DFT results

InGaSeTe (R3m) by SevenNet-0+D3(BJ) (machine-learned potential) → compression modulus 21 GPa
Sn4Te3S (Pm-3m) by r2SCAN → compression modulus 46 GPa
Ni2Al5 (C2/m) by PET-OMat-S (machine-learned potential) → compression modulus 108 GPa
GdYN2 (P4/mmm, #123) by PET-OMat-S (machine-learned potential) → compression modulus 149 GPa
diamond-cubic Ge (Fd-3m, #227) by r2SCAN → compression modulus 72 GPa [lab value: bulk modulus 77 GPa (diamond cubic)]
In3Al2N2As3 (Cm, #8) by MACE-MPA-0 (machine-learned potential) → compression modulus 78 GPa
InAlS3 (R3c, #161) by PET-OMat-S+D3(BJ) (machine-learned potential) → compression modulus 86 GPa
KBiO3 (R-3, #148) by MACE-MPA-0 (machine-learned potential) → compression modulus 45 GPa
NaBiZr2O6 (C2/m, #12) by SevenNet-l3i5 (machine-learned potential) → compression modulus 41 GPa
ordered CsBr0.25Cl0.75 (Im-3m, #229) by PET-OMat-S (machine-learned potential) → compression modulus 14 GPa
SrCuZnGe2 (I-4m2, #119) by PET-OMat-S (machine-learned potential) → compression modulus 61 GPa
CuInSTe (I212121, #24) by PET-OMat-S+D3(BJ) (machine-learned potential) → compression modulus 59 GPa
Mg4AlIn3 (R-3m) by PET-MAD-S 1.6 (machine-learned potential) → compression modulus 50 GPa
ThSe3 (P21/m, #11) by r2SCAN+D3(BJ) → compression modulus 31 GPa
ordered HgTe0.25Se0.75 (P-43m, #215) by SevenNet-l3i5 (machine-learned potential) → compression modulus 41 GPa
CuRh3 (Pm-3m, #221) by PBEsol → compression modulus 255 GPa
CsRb3Au4 (P4/mmm) by LDA → compression modulus 22 GPa
CoNi3O6 (R3) by SevenNet-l3i5 (machine-learned potential) → compression modulus 183 GPa
InTe-II by PBE → compression modulus 39 GPa [lab value: bulk modulus 69.7 GPa (6-coordinate)]
NaAg3Li4S4 (P-43m, #215) by PBE+D3(BJ) → compression modulus 54 GPa
Li4MgHg3 (Im-3m) by PBE → compression modulus 31 GPa
HfTiGe2Si2 (F222) by MACE-MPA-0 (machine-learned potential) → compression modulus 145 GPa
ordered TiSi0.5Ge0.5O4 (Immm, #71) by PBEsol → compression modulus 240 GPa
MgCd2ZnO4 (Amm2) by MACE-MPA-0 (machine-learned potential) → compression modulus 96 GPa